NaAgF₂ in P6₃/mmc, no. 194
functional: DFT (r2SCAN)
E_form: -2.06 eV/atom

LaNi₂Al₃ in P6/mmm, no. 191
functional: DFT (LDA)
V/N: 16.1 Å^3/atom
experiment: LaNi2Al3 (Cmcm): volume = 17.06 Å³/atom (diffraction)

SrAuCuGe₂ in I-4m2, no. 119, +0.75% isotropic strain within the (001) plane
functional: DFT (r2SCAN)
V/N: 20.1 Å^3/atom

Li₂AuCoO₄ in Pm, no. 6
functional: DFT (PBEsol)
V/N: 11.5 Å^3/atom

BaNi₂Sn₂O₇ in I4/mmm, no. 139
functional: hybrid DFT (HSE06)
remark: not the ground state
frequency of the lowest Γ-point optical mode (negative values denote imaginary frequencies): 103.1 cm-1

TaMn₃S₈ in R-3m, no. 166
functional: hybrid DFT (HSE06)
electronic DOS in a window of about ±0.4 eV centered on the Fermi energy: 0.238 states/eV per atom
spin polarisation near the Fermi level: 96.97 %
largest atomic spin magnetic moment: 3.625 Bohr magnetons

Rb₂AlF₆ in P-3m1, no. 164
functional: hybrid DFT (HSE06)
electronic DOS in a window of about ±0.2 eV centered on the Fermi energy: 1.117 states/eV per atom

CaPdAs2O6 in R3
functional: DFT (r2SCAN)
total (electronic + ionic) dielectric constant: 7.8

ZnGePAs in R3m, no. 160
functional: DFT (PBEsol)
electronic DOS in a window of about ±0.2 eV centered on the Fermi energy: 0.082 states/eV per atom
G_VRH: 37.13 GPa
VRH Young's modulus: 94.75 GPa
elastic modulus C11: 132.7 GPa
elastic modulus C12: 57.95 GPa
elastic modulus C13: 30.62 GPa

K₂HfTeO₆ in Fm-3m, no. 225
functional: r2SCAN-L
me*: 0.45 m0

silver aluminum sulfide (AgAlS₂) in P-4m2, no. 115, at a pressure of 0.5 GPa
functional: DFT (PBEsol)
V/N: 20.5 Å^3/atom
experiment: AgAlS2 (P3m1) at ambient pressure: volume = 18.14 Å³/atom (diffraction)

AgCuAl2O4 in P-6m2, -1.2% biaxial strain in the (0001) plane
functional: r2SCAN+rVV10
strain energy per atom: 3.753 meV/atom
average in-plane stress (tensile positive): -4.962 GPa